Simulation summary

Within PBE+U, NiMnF<sub>4</sub> (P-4m2) is found to have a unit cell dimension a of 3.624 Å and a c-axis lattice parameter of 5.438 Å.
NbBiCa<sub>2</sub>O<sub>6</sub> (Pmm2) was studied in GGA-PBEsol, where its unit cell dimension a equals 3.869 Å, its unit cell dimension b equals 7.773 Å, its c-axis lattice parameter equals 5.449 Å, its density equals 4.844 g cm⁻³ and its ⟨d<sub>NN</sub>⟩ equals 2.042 Å.
3R-MoS<sub>2</sub> ([11-20] axis strained uniaxially by +0.8%) was studied in PBE+D3(BJ), where its unit cell dimension a equals 3.154 Å, its c-axis lattice parameter equals 17.92 Å, its density equals 5.141 g cm⁻³, its ⟨d<sub>NN</sub>⟩ equals 2.397 Å, its minimum first-shell distance around S equals 2.397 Å and its maximum first-shell S–neighbour separation r<sub>max</sub> equals 2.404 Å. Measurements on unstrained MoS2 (3-layer polytype, R3m) find a = 3.17, c = 18.38 Å. Measurements on unstrained MoS2 (3R, R3m) find a density of 5.0098 g/cm³ (single crystal).
Within r²SCAN, Nb<sub>4</sub>Hf<sub>3</sub>C<sub>3</sub>N<sub>4</sub> (Cm) ([010] axis strained uniaxially by -1%) is found to have a unit cell dimension a of 10.60 Å, a unit cell dimension b of 3.160 Å, a c-axis lattice parameter of 9.511 Å, a density of 10.46 g cm⁻³, a ⟨d<sub>NN</sub>⟩ of 2.208 Å and a minimum first-shell distance around N of 2.166 Å.
Pt<sub>4</sub>GeSi (C2/m) (at 3 GPa) was studied in GGA-PBEsol, where its unit cell dimension a equals 7.226 Å, its unit cell dimension b equals 3.916 Å, its c-axis lattice parameter equals 7.249 Å, its density equals 15.59 g cm⁻³, its ⟨d<sub>NN</sub>⟩ equals 2.447 Å and its minimum first-shell distance around Si equals 2.433 Å.
Within GGA-PBE, Sc4InN5 (I4/mmm) (-0.75% biaxial strain in the (001) plane) is found to have a unit cell dimension a of 3.194 Å, a c-axis lattice parameter of 23.02 Å, a density of 5.157 g cm⁻³, a ⟨d<sub>NN</sub>⟩ of 2.246 Å, a minimum first-shell distance around Sc of 2.227 Å and a maximum first-shell Sc–neighbour separation r<sub>max</sub> of 2.358 Å.
VNbN<sub>2</sub> (P-6) ((0001)-plane biaxial strain: +1.5%) was studied in GGA-PBEsol, where its unit cell dimension a equals 4.982 Å, its c-axis lattice parameter equals 5.467 Å, its density equals 7.286 g cm⁻³, its ⟨d<sub>NN</sub>⟩ equals 2.124 Å, its minimum first-shell distance around Nb equals 2.169 Å and its maximum first-shell Nb–neighbour separation r<sub>max</sub> equals 2.203 Å.
LaYAl2O6 (R32) (+1% uniaxial strain along [0001]) was studied in GGA-PBE, where its unit cell dimension a equals 5.361 Å, its c-axis lattice parameter equals 13.15 Å, its density equals 5.750 g cm⁻³, its ⟨d<sub>NN</sub>⟩ equals 2.008 Å, its minimum first-shell distance around Al equals 1.913 Å and its maximum first-shell Al–neighbour separation r<sub>max</sub> equals 1.939 Å.
Within GGA-PBEsol, InScN<sub>2</sub> (Pm) ([100] axis strained uniaxially by +3%) is found to have a unit cell dimension a of 5.769 Å, a unit cell dimension b of 3.219 Å, a c-axis lattice parameter of 7.809 Å, a density of 6.451 g cm⁻³, a ⟨d<sub>NN</sub>⟩ of 2.256 Å and a minimum first-shell distance around N of 2.222 Å.
Within GGA-PBEsol, Pt<sub>3</sub>Zn<sub>3</sub>Si<sub>2</sub> (Pmmm) (at 8 GPa) is found to have a unit cell dimension a of 3.860 Å, a unit cell dimension b of 3.942 Å, a c-axis lattice parameter of 7.042 Å, a density of 12.98 g cm⁻³, a ⟨d<sub>NN</sub>⟩ of 2.598 Å and a minimum first-shell distance around Si of 2.586 Å.
LaMn2Si2 (I4/mmm) (-1.5% biaxial strain in the (001) plane) was studied in GGA-PBEsol, where its unit cell dimension a equals 3.907 Å, its c-axis lattice parameter equals 10.68 Å, its density equals 6.212 g cm⁻³, its ⟨d<sub>NN</sub>⟩ equals 2.493 Å, its minimum first-shell distance around La equals 3.084 Å and its maximum first-shell La–neighbour separation r<sub>max</sub> equals 3.309 Å. In the lab, unstrained LaMn2Si2 (I4/mmm) shows a = 4.108, c = 10.685 Å (diffraction).
Within GGA-PBEsol, FeNi<sub>3</sub> (I4/mmm) ((001)-plane biaxial strain: -2.4%) is found to have a unit cell dimension a of 3.401 Å, a c-axis lattice parameter of 7.162 Å, a density of 9.299 g cm⁻³, a ⟨d<sub>NN</sub>⟩ of 2.405 Å, a minimum first-shell distance around Ni of 2.405 Å and a maximum first-shell Ni–neighbour separation r<sub>max</sub> of 2.469 Å.